| Compound | Symmetry | Case | Functional | Remark | Result | lab value |
|---|---|---|---|---|---|---|
| L10 ZnPt | - | - | DFT (PBE) | - | density of states within about 0.2 eV of the Fermi level 0.226 states/eV per atom; mean Fermi velocity 11.12 10⁵ m/s | - |
| PbNiCoMn | F4̄3m | at the lattice parameters of MnCoNiSn | DFT (PBE) | - | density of states within about 0.2 eV of the Fermi level 0.880 states/eV per atom; mean Fermi velocity 3.168 10⁵ m/s; spin polarisation near the Fermi level -45.61 %; largest spin moment on one atom 3.357 μB | - |
| HfSi₃C₂Ge₂ | P3m1 | - | DFT (PBEsol) | doubtful | density of states within about 0.2 eV of the Fermi level 0.126 states/eV per atom | - |
| Ni₃Co₂Fe₅ | P2/m | uniaxial strain ε = -1% along [010] | DFT (PBEsol) | - | density of states within about 0.2 eV of the Fermi level 0.982 states/eV per atom; spin polarisation near the Fermi level -36.53 %; largest spin moment on one atom 2.481 μB; energy relative to the unstrained cell 0.680 meV/atom; uniaxial stress, positive in tension -1.978 GPa | - |
| NbSrO₃ | I4/mcm | - | SCAN | - | density of states within about 0.2 eV of the Fermi level 0.255 states/eV per atom | - |
| MoTi₃CrN₅ | I4mm | - | DFT-LDA | not the ground state | density of states within about 0.2 eV of the Fermi level 0.452 states/eV per atom; spin polarisation near the Fermi level -1.82 %; largest spin moment on one atom 2.156 μB | - |
| In2AuGaP4 | Pmm2 | +2.4% biaxial strain in the (100) plane | DFT (PBEsol) | - | density of states within about 0.2 eV of the Fermi level 0.391 states/eV per atom; energy relative to the unstrained cell 10.82 meV/atom; mean in-plane stress, positive in tension 3.059 GPa | - |
| RhO₂ | - | 2D slab, in-plane strain: +2%, biaxial | r2SCAN meta-GGA | - | density of states within about 0.2 eV of the Fermi level 0.982 states/eV per atom | - |
| MoMnO₄ | Cmmm | biaxially strained by +1% in the (010) plane, cell otherwise fixed | DFT-LDA | - | density of states within about 0.2 eV of the Fermi level 0.519 states/eV per atom; spin polarisation near the Fermi level -46.63 %; largest spin moment on one atom 2.171 μB; energy relative to the unstrained cell 3.979 meV/atom; mean in-plane stress, positive in tension 6.962 GPa | - |
| Ag₂Mg | Cmcm | - | optB88-vdW | - | density of states within about 0.2 eV of the Fermi level 0.322 states/eV per atom; energy relative to the C2/m structure -49.93 meV/atom | - |
| TiGe2 | Cmcm | - | r2SCAN meta-GGA | - | density of states within about 0.2 eV of the Fermi level 0.278 states/eV per atom; energy relative to the Fddd structure -10.44 meV/atom | - |
| SnTiTe₄ | P2/m | +2% [010] uniaxial strain, lateral dimensions fixed | r²SCAN+D3(BJ)-ATM | - | density of states within about 0.2 eV of the Fermi level 0.405 states/eV per atom; energy relative to the unstrained cell 3.024 meV/atom; uniaxial stress, positive in tension 1.500 GPa | - |
| cubic RuSrO₃ | - | - | DFT (PBEsol) | - | density of states within about 0.2 eV of the Fermi level 0.603 states/eV per atom; spin polarisation near the Fermi level 8.20 %; largest spin moment on one atom 0.960 μB | RuSrO3 (Pnma): ordered moment = 1.4 μB (for Ru, neutron powder diffraction) |
| RuCoSi4 | P4/mmm | at 8 GPa | r2SCAN meta-GGA | - | density of states within about 0.2 eV of the Fermi level 0.335 states/eV per atom | - |
| MoTaSe₂Te₂ | P6̄m2 | - | LAK | - | density of states within about 0.2 eV of the Fermi level 0.801 states/eV per atom | - |
| AlGa | R3̄m | biaxially strained by +3% in the (101̄0) plane, cell otherwise fixed | DFT (PBEsol) | - | density of states within about 0.2 eV of the Fermi level 0.420 states/eV per atom; mean in-plane stress, positive in tension 3.666 GPa | - |
| PtFe₃B₂ | Fmm2 | at the lattice parameters of Fe₃NiB₂ | DFT (PBE) | - | density of states within about 0.2 eV of the Fermi level 0.575 states/eV per atom; spin polarisation near the Fermi level -16.53 %; largest spin moment on one atom 1.989 μB | - |
| PdSi | P2₁3 | - | WC | - | density of states within about 0.2 eV of the Fermi level 0.315 states/eV per atom | - |
| Fe₂Mn₂N | Cmmm | uniaxial strain ε = -0.75% along [001] | DFT (PBEsol) | - | density of states within about 0.2 eV of the Fermi level 1.192 states/eV per atom; spin polarisation near the Fermi level 1.90 %; largest spin moment on one atom 1.806 μB; energy relative to the unstrained cell 0.322 meV/atom; uniaxial stress, positive in tension -1.416 GPa | - |
| MoTaC₂ | P3̄m1 | - | PBE+SOC | - | density of states within about 0.2 eV of the Fermi level 0.576 states/eV per atom; mean Fermi velocity 3.828 10⁵ m/s | - |
| MoZrSe₃Te | P3m1 | (0001) plane strained biaxially by -2.4% | r²SCAN+rVV10 | - | density of states within about 0.2 eV of the Fermi level 0.448 states/eV per atom; energy relative to the unstrained cell 10.96 meV/atom; mean in-plane stress, positive in tension -2.871 GPa | - |
| NiPdSi₂ | P2₁/m | (001) plane strained biaxially by -0.75% | PW91 | - | density of states within about 0.2 eV of the Fermi level 0.340 states/eV per atom; energy relative to the unstrained cell 1.223 meV/atom; mean in-plane stress, positive in tension -1.821 GPa | - |
| Ag3Cu3SnGe | Pmm2 | on the lattice of Ag3Cu3SnSb | DFT (PBEsol) | - | density of states within about 0.2 eV of the Fermi level 0.303 states/eV per atom | - |
| TaFeS₄ | P6̄m2 | - | DFT (PBEsol) | - | density of states within about 0.2 eV of the Fermi level 0.643 states/eV per atom; spin polarisation near the Fermi level -14.88 %; largest spin moment on one atom 1.419 μB | - |